Simulation summary

With r2SCAN, we obtain for monoclinic AgSO3 (space group P21/c) a bulk modulus B of 16 GPa.

With r2SCAN, we obtain for tetragonal Sr5In3 intermetallic (space group I4/mcm) an average volume per atom of 40 Å3/atom. In the lab, Sr5In3 (I4/mcm) shows a volume of 39.25 Å³/atom (diffraction).

With r2SCAN, we obtain for recoil-free γ-ray resonance absorption by tin-119 in tetragonal La2Ni4AlSn3 intermetallic (space group P-4m2) a site-averaged isomer shift δIS (CaSnO3 or SnO2 reference) of 1.68 mm/s.

Calculations on monoclinic Cs5BaBr6 (cesium barium bromide) (space group C2/m) with r2SCAN+rVV10 yield an average volume per atom of 45 Å3/atom.